Lattice constant a: calculated and measured

### Tm3Ni7B2 (P63/mmc)
| source | value | notes |
|---|---|---|
| PBE | 5.022 Å | calculated |
| lab | 5.007 Å | 298 K |
| lab | 5.013 Å | 298 K |

### ScAgSn (P-62m)
| source | value | notes |
|---|---|---|
| r2SCAN | 7.152 Å | calculated |
| PBEsol | 7.067 Å | calculated |
| lab | 7.082 Å | 293 K, diffraction |

### h-DyMnO3
| source | value | notes |
|---|---|---|
| PBE+U | 6.222 Å | calculated |
| lab | 6.182 Å | diffraction |
| lab | 6.182 Å | hexagonal |

### ScNi2Si2 (I4/mmm)
| source | value | notes |
|---|---|---|
| PBEsol | 3.775 Å | calculated |
| r2SCAN | 3.795 Å | calculated |
| PBE | 3.82 Å | calculated |
| lab | 3.806 Å | tetragonal |

### TmPd2Sn (Fm-3m)
| source | value | notes |
|---|---|---|
| PBEsol | 6.668 Å | calculated |
| lab | 6.668 Å | powder X-ray diffraction |
| lab | 6.74 Å | diffraction |

### Ba3W2O9 (R-3c)
| source | value | notes |
|---|---|---|
| LDA | 10.02 Å | calculated |
| HSE06 | 10.16 Å | calculated |
| PBEsol | 10.07 Å | calculated |
| r2SCAN | 10.16 Å | calculated |
| lab | 10.136 Å | diffraction |
| lab | 10.14 Å | Cs3Tl2Cl9 type, neutron powder diffraction |
| lab | 10.13 Å | diffraction |

### NaSn5 (P-421m)
| source | value | notes |
|---|---|---|
| r2SCAN | 6.337 Å | calculated |
| PBEsol | 6.313 Å | calculated |
| lab | 6.285 Å | - |

### Ce2Zn17 (R-3m)
| source | value | notes |
|---|---|---|
| PBEsol | 8.875 Å | calculated |
| PBE | 9.054 Å | calculated |
| lab | 9.091 Å | diffraction |

### Fe2NiGa (F-43m)
| source | value | notes |
|---|---|---|
| r2SCAN | 5.721 Å | calculated |
| PBEsol | 5.666 Å | calculated |
| lab | 5.776 Å | inverse Heusler, Hg2CuTi type, XRD refinement |
| lab | 5.796 Å | polycrystal, 298 K, X-ray diffraction |

### AlB2-type TaB2
| source | value | notes |
|---|---|---|
| PBE | 3.1 Å | calculated |
| LDA | 3.065 Å | calculated |
| r2SCAN | 3.091 Å | calculated |
| PBE0 | 3.093 Å | calculated |
| HSE06 | 3.076 Å | calculated |
| lab | 3.098 Å | hexagonal |
| lab | 3.078 Å | hexagonal |
| lab | 3.088 Å | hexagonal |

### Ba2TbNbO6 (I4/m)
| source | value | notes |
|---|---|---|
| PBE | 6.007 Å | calculated |
| PBE0 | 5.961 Å | calculated |
| r2SCAN | 5.975 Å | calculated |
| HSE06 | 5.961 Å | calculated |
| LDA | 5.871 Å | calculated |
| lab | 5.984 Å | diffraction |

### SmMnGe (P4/nmm)
| source | value | notes |
|---|---|---|
| PBEsol | 3.951 Å | calculated |
| lab | 4.134 Å | powder diffraction |